Simulation summary

- Hg1 La1 Mg1 Pd2 [F222, No. 22]: SevenNet-0 (machine-learned potential) atomic volume 21.9 Å^3/atom
- MgGeO3 (magnesium metagermanate) [P21/m, No. 11]: rev-vdW-DF2 atomic volume 12.3 Å^3/atom [expt.: MgGeO3 (C2/c): volume 10.88 Å³/atom (293 K, diffraction)]
- Ge5 Si1 [P-62m, No. 189]: SevenNet-l3i5 (machine-learned potential) atomic volume 23.3 Å^3/atom
- Al3 Cu1 Nb2 [P63/mmc, No. 194]: r2SCAN+rVV10 atomic volume 15.0 Å^3/atom
- MgCu2SiTe3S [Pc]: MACE-MPA-0 (machine-learned potential) atomic volume 26.2 Å^3/atom
- anti-NiAs-type niobium nitride: r2SCAN atomic volume 10.7 Å^3/atom [expt.: volume 10.55 Å³/atom (diffraction)]
- B1 Ga2 Ti2 Y2 [C2/m, No. 12]: PBEsol atomic volume 19.4 Å^3/atom
- Cu2 In1 Sn1 [Pmc21, No. 26]: r2SCAN atomic volume 17.8 Å^3/atom
- Al2 Ge1 La2 Pb3 [P3m1, No. 156]: PBEsol atomic volume 27.5 Å^3/atom
- Pt4 Si4 Ti3 [Immm, No. 71]: r2SCAN atomic volume 15.1 Å^3/atom
- Au2 Cu1 [P-62m, No. 189]: r2SCAN+D3(BJ) atomic volume 15.3 Å^3/atom
- Sc8 Se1 Si4 Te3 [R-3m, No. 166]: PET-OMat-S (machine-learned potential) atomic volume 22.6 Å^3/atom
- Mo1 S2 Se2 W1 [P2/m, No. 10]: HSE06+D3 atomic volume 19.0 Å^3/atom
- Ru1 Si1 Zn2 [P63/mmc, No. 194]: r2SCAN atomic volume 14.6 Å^3/atom
- CaRu4Ge6 [I-42m]: PBEsol atomic volume 17.2 Å^3/atom
- Rh3In [P63/mmc]: r2SCAN atomic volume 15.2 Å^3/atom
- Cd1 S1 Se4 Te1 Zn5 [P3, No. 143]: Stillinger-Weber (force field) atomic volume 24.0 Å^3/atom
- LiAs (lithium monoarsenide) [P21/c, No. 14]: PET-MAD-S 1.6 (machine-learned potential) atomic volume 18.0 Å^3/atom [expt.: volume 18.01 Å³/atom (diffraction)]
- Al2 Co1 Ni2 [I4/mmm, No. 139]: EAM (force field) (remark: doubtful: it relaxed to a cell whose proportions differ from the given one's by over 8%) atomic volume 10.8 Å^3/atom
- Ca2Cu2CoO2S2 [I4/mmm]: MACE-MPA-0 (machine-learned potential) (remark: doubtful: it relaxed to a cell whose proportions differ from the given one's by over 8%) atomic volume 14.6 Å^3/atom
- CaLaZn [I4mm]: PBEsol atomic volume 29.0 Å^3/atom
- F5 K1 Zr1 [Immm, No. 71]: PET-MAD-S 1.6 (machine-learned potential) atomic volume 20.1 Å^3/atom [expt.: F5 K1 Zr1 (P-1): volume 13.64 Å³/atom (293 K, diffraction)]
- Hf2 Ni1 Ti1 [P4/mmm, No. 123]: PBEsol atomic volume 17.2 Å^3/atom
- NbWO4 [I41md]: PBEsol atomic volume 11.3 Å^3/atom